Relaxed structures from a DFT study of Ta on Cu's site in Cu2O (Pn-3m)

They can include metastable forms and reference structures, such as a clean host or a free molecule. Learned potentials proposed many of the starting structures, and made any amorphous part.

A periodic cell (Cu79O40Ta, atomic moments summing to 1.7 μB), relaxed in r2SCAN with forces of up to 0.19 eV/Å left:
120
Lattice="4.2466 8.4931 8.4931 8.4931 -4.2466 8.4931 4.2466 8.4931 -8.4931" pbc="T T T"
Cu 6.092 8.356 -6.014
Cu 6.347 10.547 -4.249
Cu 6.373 6.233 -4.094
Cu 4.285 8.385 -4.062
O 5.266 5.188 -3.07
O 5.364 9.523 -3.039
Cu 8.55 6.262 -2.091
Cu 8.376 10.77 -2.14
Cu 6.383 4.174 -1.999
Cu 4.248 6.32 -2.025
Cu 6.423 8.452 -1.992
O 3.256 3.272 -1.151
O 7.496 7.333 -1.008
O 7.369 11.766 -0.969
Cu 10.518 6.488 -0.156
Cu 1.93 2.441 -0.132
Cu 4.266 4.274 0.014
Cu 8.546 8.44 0.032
Cu 10.579 10.661 -0.019
Cu 8.502 12.827 0.023
Cu 8.594 4.207 0.079
Cu 6.395 6.328 0.071
Cu 4.258 8.504 0.093
Cu 6.344 10.645 0.084
Ta 0.454 0.209 0.361
O 9.77 5.263 1.042
O 9.62 13.917 1.006
O 5.279 5.325 1.138
O 9.584 9.553 1.072
O 5.314 9.568 1.172
Cu 4.117 2.091 1.989
Cu 8.567 2.115 2.057
Cu 6.391 4.247 2.125
Cu 8.625 6.297 2.07
Cu 10.666 8.454 2.102
Cu 8.484 10.597 2.118
Cu 6.374 12.738 2.078
Cu 10.626 12.793 2.086
Cu 10.796 4.183 2.184
Cu 4.237 6.403 2.207
Cu 6.407 8.462 2.163
Cu 8.552 14.862 2.203
Cu 12.855 5.846 2.611
O 7.499 3.167 3.118
O 7.495 7.322 3.123
O 11.769 7.388 3.124
O 3.139 3.16 3.163
O 7.4 11.664 3.164
O 11.657 11.701 3.167
O 3.2 -1.231 3.339
O 11.68 3.032 3.384
Cu 6.307 2.204 4.129
Cu 8.296 0 4.153
Cu 8.573 4.195 4.201
Cu 4.146 4.289 4.228
Cu 6.359 6.352 4.204
Cu 10.693 6.356 4.201
Cu 8.519 8.412 4.203
Cu 12.726 8.501 4.228
Cu 10.597 10.602 4.201
Cu 4.166 0.015 4.25
Cu 10.508 2.001 4.326
Cu 6.375 10.592 4.265
Cu 8.462 12.679 4.283
Cu 12.772 12.684 4.271
O 5.125 1.274 5.18
O 9.657 5.242 5.249
O 9.356 0.971 5.312
O 5.191 5.406 5.279
O 9.545 9.522 5.261
O 13.747 9.585 5.326
O 13.89 13.701 5.34
O 5.339 9.568 5.396
Cu 8.405 -1.981 6.199
Cu 6.189 0.169 6.186
Cu 10.575 0.012 6.316
Cu 6.27 4.336 6.326
Cu 8.646 6.368 6.306
Cu 10.634 8.463 6.306
Cu 8.53 10.665 6.288
Cu 8.371 2.133 6.356
Cu 10.674 4.212 6.389
Cu 14.809 8.551 6.419
Cu 12.704 10.62 6.441
Cu 12.748 6.337 6.463
Cu 4.354 6.547 6.473
Cu 6.459 8.523 6.473
Cu 15.024 12.806 6.501
O 7.262 -0.9 7.197
O 7.339 3.271 7.379
O 7.67 7.449 7.388
O 11.647 7.433 7.449
O 11.7 3.177 7.519
O 11.686 11.628 7.602
O 16.191 11.905 7.678
Cu 8.355 0.148 8.3
Cu 8.451 4.273 8.45
Cu 6.534 6.385 8.401
Cu 10.588 2.11 8.529
Cu 10.625 6.328 8.507
Cu 12.736 8.525 8.46
Cu 10.464 10.513 8.466
Cu 15.051 10.735 8.597
Cu 7.358 8.766 8.944
O 8.707 -2.239 9.071
O 9.242 9.431 9.32
O 9.476 1.017 9.514
O 13.881 9.584 9.456
O 9.537 5.271 9.551
Cu 10.358 8.471 10.422
Cu 10.583 0.002 10.594
Cu 8.445 2.104 10.594
Cu 10.609 4.243 10.647
Cu 12.639 6.406 10.596
Cu 8.505 6.272 10.708
O 11.474 7.488 11.531
O 11.674 3.231 11.762
Cu 10.567 6.361 12.701
Cu 10.597 2.149 12.787
Cu 12.75 4.277 12.829

A periodic cell (Cu79O40Ta, charge -1, atomic moments summing to 0.8 μB), relaxed in r2SCAN with forces of up to 0.10 eV/Å left:
120
Lattice="4.2466 8.4931 8.4931 8.4931 -4.2466 8.4931 4.2466 8.4931 -8.4931" pbc="T T T"
Cu 6.096 8.454 -5.984
Cu 6.348 10.553 -4.248
Cu 6.381 6.258 -4.134
Cu 4.285 8.398 -4.04
O 5.276 5.22 -3.093
O 5.355 9.566 -2.995
Cu 8.525 6.245 -2.097
Cu 8.375 10.786 -2.147
Cu 6.38 4.191 -2.019
Cu 4.249 6.338 -2.034
Cu 6.401 8.465 -1.981
O 3.279 3.376 -1.227
O 7.473 7.325 -1.02
O 7.383 11.792 -0.97
Cu 10.484 6.482 -0.179
Cu 2.115 2.367 -0.123
Cu 4.273 4.308 0.001
Cu 8.515 8.438 0.024
Cu 10.577 10.639 -0.037
Cu 8.51 12.856 0.027
Cu 8.583 4.204 0.065
Cu 6.379 6.332 0.077
Cu 4.257 8.496 0.101
Cu 6.354 10.657 0.065
Ta 0.491 0.305 0.385
O 9.757 5.26 1.031
O 9.632 13.924 1.026
O 9.554 9.56 1.059
O 5.282 5.325 1.159
O 5.336 9.566 1.154
Cu 4.085 2.052 1.951
Cu 8.599 2.093 2.024
Cu 6.383 4.213 2.119
Cu 8.62 6.292 2.067
Cu 10.64 8.459 2.083
Cu 8.472 10.613 2.114
Cu 6.393 12.774 2.052
Cu 10.628 12.785 2.095
Cu 10.83 4.196 2.157
Cu 4.235 6.377 2.246
Cu 6.425 8.466 2.156
Cu 8.565 14.893 2.211
Cu 12.86 5.877 2.626
O 7.499 3.118 3.082
O 7.498 7.319 3.128
O 11.729 7.391 3.112
O 3.163 3.153 3.159
O 7.39 11.685 3.157
O 11.66 11.672 3.157
O 3.203 -1.223 3.277
O 11.667 3.038 3.393
Cu 8.262 -0.048 4.123
Cu 6.294 2.179 4.093
Cu 4.156 0.018 4.211
Cu 8.571 4.144 4.172
Cu 4.151 4.288 4.225
Cu 10.689 6.321 4.187
Cu 6.357 6.358 4.213
Cu 8.512 8.409 4.215
Cu 12.703 8.48 4.218
Cu 10.596 10.591 4.205
Cu 10.465 2.001 4.277
Cu 4.266 8.53 4.341
Cu 6.366 10.604 4.252
Cu 12.755 12.65 4.286
Cu 8.462 12.704 4.269
O 5.09 1.287 5.15
O 9.308 0.958 5.248
O 9.682 5.166 5.218
O 5.191 5.402 5.282
O 9.536 9.52 5.267
O 13.718 9.563 5.319
O 5.335 9.591 5.396
O 13.87 13.666 5.356
Cu 6.149 0.177 6.149
Cu 8.368 -1.976 6.184
Cu 10.54 0.046 6.263
Cu 8.326 2.09 6.318
Cu 6.274 4.331 6.327
Cu 8.671 6.286 6.273
Cu 10.611 8.46 6.325
Cu 8.511 10.681 6.264
Cu 10.687 4.158 6.391
Cu 6.484 8.532 6.449
Cu 14.795 8.534 6.403
Cu 12.671 10.602 6.426
Cu 12.758 6.387 6.51
Cu 4.396 6.564 6.483
Cu 15.053 12.813 6.501
O 7.204 -0.901 7.162
O 7.677 7.368 7.321
O 7.339 3.244 7.364
O 11.613 7.443 7.49
O 11.691 3.146 7.56
O 11.67 11.63 7.585
O 16.26 11.96 7.67
Cu 8.311 0.103 8.298
Cu 6.547 6.356 8.388
Cu 12.747 8.544 8.447
Cu 10.564 2.072 8.549
Cu 8.464 4.212 8.454
Cu 10.61 6.281 8.509
Cu 10.467 10.497 8.46
Cu 15.107 10.797 8.584
Cu 7.374 8.73 8.897
O 8.732 -2.142 8.989
O 9.263 9.392 9.303
O 13.93 9.609 9.394
O 9.453 0.959 9.508
O 9.543 5.207 9.559
Cu 10.354 8.428 10.41
Cu 10.579 -0.047 10.578
Cu 8.444 2.068 10.586
Cu 12.655 6.378 10.596
Cu 10.602 4.195 10.673
Cu 8.496 6.235 10.678
O 11.452 7.419 11.519
O 11.68 3.21 11.798
Cu 10.538 6.306 12.695
Cu 10.591 2.122 12.803

A periodic cell (Cu79O40Ta, charge +1, atomic moments summing to 2.4 μB), relaxed in r2SCAN:
120
Lattice="4.2466 8.4931 8.4931 8.4931 -4.2466 8.4931 4.2466 8.4931 -8.4931" pbc="T T T"
Cu 6.383 6.362 -4.255
Cu 6.387 10.609 -4.272
Cu 4.249 8.473 -4.223
O 5.311 5.302 -3.213
O 5.322 9.562 -3.21
Cu 6.375 4.23 -2.163
Cu 2.157 4.26 -2.174
Cu 8.453 6.391 -2.156
Cu 6.397 12.727 -2.154
Cu 4.261 6.365 -2.142
Cu 6.377 8.505 -2.137
Cu 8.508 10.599 -2.144
O 3.266 3.218 -1.151
O 7.419 7.436 -1.064
O 7.455 11.676 -1.09
Cu 2.214 2.18 -0.068
Cu 8.481 4.218 -0.021
Cu 4.297 4.264 -0.048
Cu 10.689 6.276 0.01
Cu 6.377 6.365 0.003
Cu 4.275 8.498 -0.012
Cu 8.495 8.48 -0.011
Cu 6.392 10.618 -0.025
Cu 8.522 12.703 -0.009
Ta 8.502 16.926 0.029
O 9.569 9.519 1.05
O 5.338 9.559 1.043
O 5.345 1.055 1.054
O 1.157 1.163 1.055
O 5.335 5.289 1.065
O 9.546 5.259 1.051
O 9.576 13.758 1.061
Cu 2.158 -0.008 2.096
Cu 4.274 2.112 2.103
Cu 8.502 2.093 2.141
Cu 2.152 4.238 2.093
Cu 6.394 4.224 2.121
Cu 10.699 4.206 2.054
Cu 4.26 6.349 2.112
Cu 8.481 6.316 2.108
Cu 12.701 6.367 2.107
Cu 6.387 8.487 2.102
Cu 10.611 8.475 2.139
Cu 8.508 10.586 2.106
Cu 6.387 12.706 2.13
Cu 10.631 12.691 2.117
Cu 8.512 14.907 2.059
O 3.194 -1.075 3.173
O 3.197 3.166 3.151
O 7.444 3.163 3.19
O 11.692 3.153 3.216
O 7.432 7.404 3.156
O 11.666 7.414 3.204
O 7.457 11.645 3.177
O 11.688 11.623 3.176
Cu 4.254 -0.013 4.238
Cu 8.496 -0.012 4.242
Cu 6.389 2.093 4.248
Cu 4.267 4.216 4.22
Cu 6.394 6.32 4.207
Cu 8.506 8.441 4.22
Cu 4.259 8.495 4.207
Cu 12.753 8.475 4.243
Cu 6.382 10.592 4.234
Cu 10.621 10.564 4.233
Cu 8.511 12.714 4.23
Cu 12.719 12.734 4.21
Cu 10.606 2.113 4.264
Cu 8.501 4.222 4.255
Cu 10.62 6.35 4.272
O 5.324 1.032 5.305
O 9.529 1.057 5.313
O 5.352 5.256 5.281
O 9.561 5.279 5.317
O 5.314 9.534 5.291
O 9.574 9.483 5.288
O 13.829 9.544 5.287
O 13.749 13.84 5.255
Cu 4.318 6.351 6.332
Cu 8.551 10.605 6.313
Cu 12.751 10.596 6.337
Cu 14.803 12.762 6.296
Cu 8.502 -2.191 6.416
Cu 6.374 -0.03 6.379
Cu 8.497 2.126 6.39
Cu 6.402 4.204 6.357
Cu 10.627 4.226 6.376
Cu 8.522 6.357 6.383
Cu 12.769 6.374 6.362
Cu 6.318 8.46 6.417
Cu 10.64 8.451 6.372
O 15.858 11.628 7.306
O 7.445 -1.077 7.444
O 11.713 3.183 7.426
O 7.466 7.426 7.436
O 11.72 7.424 7.445
O 11.687 11.659 7.387
O 7.446 3.18 7.463
Cu 8.509 0.007 8.475
Cu 6.388 2.095 8.498
Cu 10.657 2.117 8.482
Cu 8.516 4.241 8.507
Cu 6.324 6.416 8.493
Cu 10.648 6.363 8.495
Cu 8.545 8.485 8.478
Cu 12.776 8.491 8.501
Cu 10.643 10.604 8.471
Cu 14.862 10.617 8.508
O 9.588 1.051 9.529
O 9.575 5.311 9.552
O 13.829 9.543 9.58
Cu 8.523 2.097 10.602
Cu 10.626 4.233 10.604
Cu 8.522 6.36 10.625
Cu 12.772 6.356 10.61
Cu 10.649 8.488 10.614
O 11.692 3.172 11.659
O 11.706 7.412 11.666
Cu 10.622 2.11 12.701
Cu 10.6 6.383 12.705

A periodic cell (Cu79O40Ta, charge +3, atomic moments summing to 0.9 μB), relaxed in r2SCAN:
120
Lattice="4.2466 8.4931 8.4931 8.4931 -4.2466 8.4931 4.2466 8.4931 -8.4931" pbc="T T T"
Cu 6.323 10.628 -4.281
Cu 6.41 6.386 -4.224
O 5.268 5.348 -3.225
O 5.302 9.587 -3.168
Cu 6.293 4.233 -2.185
Cu 4.218 6.407 -2.152
Cu 8.51 6.36 -2.078
Cu 6.378 8.51 -2.13
Cu 8.618 10.556 -2.079
Cu 6.421 12.739 -2.135
O 3.106 3.176 -1.131
O 7.392 7.406 -1.054
O 7.532 11.697 -1.118
Cu 4.19 4.232 -0.072
Cu 6.424 10.656 -0.079
Cu 2.255 1.987 0.008
Cu 8.311 4.193 0.002
Cu 6.304 6.34 -0.008
Cu 8.482 8.452 -0.012
Cu 8.531 12.795 -0.028
Cu 10.157 6.54 0.136
O 5.271 5.229 1.038
O 5.347 9.584 0.955
O 1.054 0.934 1.067
O 5.33 1.04 1.108
O 9.553 9.497 1.055
O 9.588 13.796 1.1
O 9.269 5.241 1.158
Cu 4.214 2.109 2.096
Cu 8.48 2.146 2.083
Cu 6.315 4.179 2.142
Cu 10.59 4.315 2.065
Cu 4.189 6.285 2.085
Cu 10.587 8.422 2.123
Cu 6.322 8.523 2.101
Cu 8.495 10.617 2.07
Cu 10.639 12.697 2.14
Cu 2.183 -0.054 2.181
Cu 8.266 6.323 2.244
Cu 8.534 14.861 2.161
Cu 12.757 6.221 2.293
O 7.438 11.767 3.049
O 11.711 3.282 3.104
O 7.384 3.117 3.211
O 3.154 3.178 3.15
O 11.646 7.386 3.213
O 11.712 11.63 3.187
O 3.288 -1.038 3.277
O 7.279 7.471 3.274
Cu 4.26 8.426 4.101
Cu 6.413 10.621 4.055
Cu 8.52 -0.011 4.223
Cu 10.642 2.203 4.165
Cu 12.759 4.292 4.229
Cu 10.616 10.584 4.228
Cu 12.748 12.731 4.246
Cu 8.481 12.801 4.158
Cu 4.196 4.225 4.261
Cu 8.409 4.228 4.272
Cu 6.259 6.347 4.32
Cu 10.548 6.376 4.302
Cu 8.418 8.508 4.28
Cu 12.703 8.482 4.264
Cu 4.377 -0.041 4.375
Cu 6.433 2.026 4.355
O 5.385 9.492 5.08
O 9.569 1.125 5.217
O 9.453 5.318 5.332
O 9.542 9.546 5.3
O 13.805 9.524 5.322
O 13.809 13.792 5.329
O 5.223 5.264 5.393
O 5.488 0.916 5.491
Cu 8.613 -1.914 5.929
Cu 10.553 -0.004 6.284
Cu 6.346 8.535 6.337
Cu 8.478 10.642 6.324
Cu 12.759 10.632 6.342
Cu 14.823 12.573 6.284
Cu 8.517 2.124 6.352
Cu 6.346 4.195 6.403
Cu 10.558 4.261 6.36
Cu 8.418 6.414 6.399
Cu 12.732 6.403 6.395
Cu 10.599 8.488 6.376
Cu 6.465 -0.302 6.501
Cu 4.302 6.447 6.485
O 11.598 11.636 7.344
O 7.441 3.131 7.446
O 11.644 3.205 7.408
O 7.37 7.5 7.474
O 11.68 7.47 7.465
O 16.142 11.988 7.538
O 7.534 -1.505 7.568
Ta 8.198 -3.277 8.205
Cu 10.589 2.105 8.446
Cu 12.74 4.268 8.435
Cu 8.521 -0.169 8.485
Cu 6.412 2.052 8.517
Cu 8.491 4.225 8.495
Cu 6.42 6.337 8.531
Cu 10.625 6.384 8.508
Cu 12.767 8.58 8.454
Cu 10.603 10.571 8.474
Cu 15.022 10.807 8.509
Cu 8.472 8.502 8.557
O 13.848 9.712 9.435
O 9.518 1.008 9.478
O 9.539 5.318 9.54
Cu 12.779 6.373 10.541
Cu 14.888 8.606 10.482
Cu 10.59 -0.032 10.555
Cu 8.479 2.069 10.577
Cu 10.582 4.212 10.569
Cu 8.527 6.366 10.661
Cu 10.641 8.466 10.66
O 11.618 3.118 11.624
O 11.728 7.378 11.677
Cu 10.599 2.12 12.773
Cu 10.659 6.346 12.766

A periodic cell (Cu79O40Ta, atomic moments summing to 1.6 μB), relaxed in r2SCAN:
120
Lattice="4.2466 8.4931 8.4931 8.4931 -4.2466 8.4931 4.2466 8.4931 -8.4931" pbc="T T T"
Cu 4.241 8.47 -4.335
Cu 6.37 10.616 -4.283
Cu 6.392 6.379 -4.227
O 5.265 9.559 -3.253
O 5.296 5.329 -3.16
Cu 6.309 4.223 -2.107
Cu 4.222 6.411 -2.131
Cu 8.418 6.438 -2.118
Cu 6.301 8.519 -2.133
Cu 8.506 10.746 -2.075
O 3.11 3.196 -1.092
O 7.341 7.467 -1.03
O 7.503 11.871 -1.006
Cu 2.058 2.049 -0.102
Cu 4.202 4.21 0.001
Cu 8.416 4.198 -0.027
Cu 10.48 6.279 0.001
Cu 6.315 6.35 0.021
Cu 8.462 8.475 0.027
Cu 10.628 10.548 -0.01
Cu 6.435 10.736 -0.019
Cu 8.721 12.631 0.172
O 8.255 15.196 0.204
O 1.002 0.936 0.952
O 5.238 1.008 1.047
O 5.37 9.6 0.974
O 5.289 5.24 1.078
O 9.35 5.318 1.127
O 9.582 9.481 1.084
O 9.879 13.519 1.334
Cu 8.565 2.111 2.011
Cu 10.611 4.243 1.999
Cu 6.458 12.854 1.973
Cu 2.144 -0.011 2.112
Cu 4.241 2.107 2.141
Cu 2.164 4.209 2.079
Cu 6.365 4.163 2.116
Cu 12.639 6.196 2.059
Cu 4.214 6.34 2.087
Cu 10.601 8.381 2.14
Cu 6.311 8.501 2.12
Cu 8.512 10.6 2.098
Cu 8.283 6.325 2.223
Cu 8.715 14.651 2.31
Cu 10.914 12.454 2.359
O 11.737 3.163 3.033
O 7.453 3.076 3.134
O 7.462 11.755 3.084
O 3.226 -1.039 3.21
O 3.228 3.215 3.214
O 11.635 7.269 3.174
O 7.21 7.38 3.282
O 11.932 11.382 3.42
Cu 10.649 2.148 4.121
Cu 6.381 10.697 4.121
Cu 8.508 0.021 4.177
Cu 6.368 2.085 4.247
Cu 8.403 4.204 4.242
Cu 12.71 8.354 4.208
Cu 8.486 12.788 4.223
Cu 4.255 0.047 4.286
Cu 10.512 6.298 4.26
Cu 8.344 8.423 4.285
Cu 10.647 10.437 4.344
Cu 4.174 4.305 4.382
Cu 6.155 6.362 4.408
Cu 12.831 12.695 4.356
O 9.569 1.115 5.213
O 13.753 9.477 5.22
O 5.302 9.637 5.152
O 9.394 5.309 5.338
O 9.437 9.464 5.334
O 13.787 13.907 5.346
O 5.285 1.115 5.384
O 5.08 5.405 5.56
Cu 3.835 6.791 6.144
Cu 8.42 -2.126 6.236
Cu 10.606 0.041 6.296
Cu 8.478 2.136 6.296
Cu 12.723 6.382 6.334
Cu 12.726 10.564 6.325
Cu 6.32 -0.02 6.415
Cu 10.533 4.273 6.355
Cu 8.313 6.375 6.398
Cu 6.095 8.473 6.409
Cu 10.569 8.463 6.397
Cu 14.893 8.613 6.386
Cu 8.414 10.597 6.361
Cu 14.846 12.679 6.388
Cu 6.242 4.301 6.49
O 7.354 -1.192 7.419
O 7.398 3.147 7.39
O 11.646 3.242 7.403
O 11.719 7.466 7.441
O 11.614 11.606 7.389
O 7.239 7.424 7.473
Cu 14.637 10.916 7.99
Ta 16.707 12.675 8.253
Cu 8.466 -0.108 8.417
Cu 10.603 2.107 8.418
Cu 8.477 4.221 8.441
Cu 12.754 4.292 8.442
Cu 12.828 8.567 8.437
Cu 10.647 6.381 8.475
Cu 8.375 8.464 8.489
Cu 10.55 10.563 8.472
Cu 6.544 6.156 8.655
O 9.587 0.942 9.427
O 13.946 9.7 9.367
O 9.537 5.318 9.49
Cu 10.596 4.239 10.523
Cu 12.778 6.386 10.546
Cu 8.607 1.938 10.631
Cu 8.523 6.383 10.616
Cu 10.592 8.465 10.591
O 11.629 3.176 11.603
O 11.699 7.418 11.632
Cu 10.587 2.093 12.691
Cu 12.674 4.269 12.674
Cu 10.59 6.414 12.712

A periodic cell (Cu35O18Ta, charge -1, atomic moments summing to 0.8 μB), relaxed in r2SCAN with forces of up to 0.22 eV/Å left:
54
Lattice="0 -4.2466 -8.4931 -8.4931 0 4.2466 -4.2466 8.4931 0" pbc="T T T"
O -3.254 1.171 -7.115
Cu -4.045 3.013 -6.475
Cu -4.189 -2.118 -6.35
Cu -2.141 -0.038 -6.24
Cu -6.414 4.104 -6.22
O -0.985 -1.192 -5.339
O -5.341 -1.12 -5.291
O -9.539 2.928 -5.321
O -5.494 2.901 -5.071
Cu -8.665 -0.07 -4.44
Ta -8.149 -3.877 -4.176
Cu -5.933 -2.616 -4.247
Cu -2.044 -2.195 -4.226
Cu -4.286 -0.074 -4.202
Cu -8.458 4.009 -4.173
Cu -6.597 1.828 -4.111
Cu -10.629 2.073 -4.062
Cu -4.431 4.083 -4.085
O -8.738 -2.269 -3.62
O -3.227 1.102 -3.237
O -7.345 5.198 -3.186
O -7.68 0.754 -3.08
Cu -10.463 4.35 -2.43
Cu -2.061 0.156 -2.157
Cu -8.488 6.3 -2.204
Cu -4.242 6.542 -2.193
Cu -6.364 -0.07 -2.088
Cu -8.584 2.026 -2.074
Cu -4.211 2.171 -2.068
Cu -6.252 4.275 -2.038
Cu -8.434 -2.848 -1.731
O -5.151 -1.025 -1.069
O -9.521 3.262 -1.069
O -5.125 7.708 -1.048
O -5.197 3.256 -0.924
Cu -2.292 2.206 -0.173
Cu -10.606 6.386 -0.168
Cu -8.349 4.295 -0.09
Cu -8.463 -0.062 -0.049
Cu -6.309 2.13 0.036
Cu -10.608 2.173 -0.035
Cu -4.121 0.008 0.056
Cu -6.077 6.577 0.132
Cu -4.186 4.323 0.221
O -11.826 5.448 0.879
O -7.224 5.353 0.945
O -7.366 0.989 1.028
O -3.072 1.065 1.134
Cu -10.745 4.343 1.842
Cu -8.53 2.175 1.873
Cu -6.373 4.191 2.113
Cu -8.405 6.212 2.09
Cu -6.308 -0.047 2.207
O -9.732 3.225 2.836

A periodic cell (Cu79O40Ta, charge -1, atomic moments summing to 0.8 μB), relaxed in r2SCAN with forces of up to 0.15 eV/Å left:
120
Lattice="4.2466 8.4931 8.4931 8.4931 -4.2466 8.4931 4.2466 8.4931 -8.4931" pbc="T T T"
Cu 4.458 7.365 -6.484
Cu 6.356 6.398 -4.262
Cu 6.303 10.53 -4.316
O 5.286 5.35 -3.177
O 5.258 9.518 -3.152
Cu 6.383 4.287 -2.143
Cu 4.203 6.356 -2.062
Cu 8.455 6.37 -2.129
Cu 6.346 8.497 -2.087
Cu 8.414 10.775 -2.092
Cu 6.406 12.795 -2.032
O 3.249 3.169 -1.053
O 7.434 7.466 -1.031
O 7.498 11.833 -0.899
Cu 10.398 6.48 -0.236
Cu 2.545 1.68 -0.057
Cu 4.28 4.242 0.012
Cu 8.565 4.276 -0.017
Cu 6.369 6.393 0.023
Cu 4.244 8.451 0.046
Ta 0.304 0.45 0.055
Cu 8.529 8.468 0.071
Cu 10.579 10.568 0.069
Cu 6.423 10.677 0.063
Cu 8.483 12.928 0.221
O 12.425 6.293 0.621
O 5.379 1.057 0.964
O 5.386 9.507 1.043
O 5.333 5.303 1.092
O 9.65 5.299 1.052
O 9.596 9.479 1.193
O 9.403 14.025 1.367
Cu 2.26 0.186 1.783
Cu 4.197 2.051 2.036
Cu 8.597 2.1 2.037
Cu 2.075 4.141 2.089
Cu 6.416 4.208 2.101
Cu 8.564 6.319 2.13
Cu 6.434 8.456 2.142
Cu 6.375 12.731 2.123
Cu 10.587 4.151 2.224
Cu 4.234 6.334 2.151
Cu 10.697 8.364 2.199
Cu 8.511 10.584 2.202
Cu 10.518 12.815 2.199
Cu 12.864 5.666 2.512
O 3.116 -1.066 3.084
O 7.48 3.1 3.116
O 11.649 11.625 3.071
O 3.173 3.134 3.173
O 11.819 7.263 3.176
O 7.479 7.365 3.206
O 7.41 11.664 3.222
O 11.521 2.994 3.404
Cu 4.092 0.061 4.132
Cu 6.271 2.169 4.135
Cu 8.408 -0.116 4.201
Cu 4.187 4.245 4.24
Cu 8.535 4.16 4.194
Cu 10.697 6.275 4.233
Cu 4.272 8.455 4.237
Cu 10.627 10.575 4.199
Cu 12.688 12.677 4.173
Cu 6.377 6.328 4.254
Cu 8.538 8.434 4.271
Cu 12.769 8.39 4.258
Cu 6.363 10.561 4.26
Cu 8.473 12.696 4.329
Cu 10.491 1.911 4.407
Cu 12.599 4.101 4.445
O 5.039 1.262 5.152
O 9.608 5.202 5.274
O 5.238 5.33 5.311
O 5.331 9.485 5.338
O 9.606 9.512 5.316
O 13.803 9.495 5.321
O 13.708 13.763 5.258
O 9.378 0.876 5.408
Cu 6.136 0.145 6.096
Cu 8.386 -2.065 6.153
Cu 8.559 10.632 6.343
Cu 12.762 10.622 6.331
Cu 10.556 -0.102 6.439
Cu 8.357 2.031 6.426
Cu 10.596 4.154 6.432
Cu 6.291 4.252 6.37
Cu 8.501 6.184 6.354
Cu 12.744 6.354 6.437
Cu 4.297 6.503 6.381
Cu 10.653 8.457 6.408
Cu 14.896 12.859 6.351
Cu 6.452 8.46 6.46
O 7.197 -0.954 7.064
O 7.317 3.17 7.442
O 7.459 7.202 7.448
O 11.746 11.734 7.384
O 16.116 11.964 7.448
O 11.719 7.437 7.518
O 11.62 3.109 7.561
Cu 8.296 -0.01 8.271
Cu 10.715 10.627 8.446
Cu 10.529 1.988 8.54
Cu 8.44 4.192 8.489
Cu 10.615 6.34 8.514
Cu 8.565 8.325 8.489
Cu 12.845 8.547 8.479
Cu 15.1 10.837 8.569
Cu 6.314 6.378 8.668
O 9.436 0.847 9.484
O 9.53 5.248 9.535
O 13.992 9.626 9.454
Cu 8.431 1.996 10.528
Cu 10.639 8.458 10.523
Cu 10.584 4.185 10.608
Cu 8.47 6.337 10.595
Cu 12.776 6.303 10.578
O 11.628 7.33 11.58
O 11.658 3.158 11.697
Cu 10.52 6.312 12.651
Cu 10.61 2.077 12.755
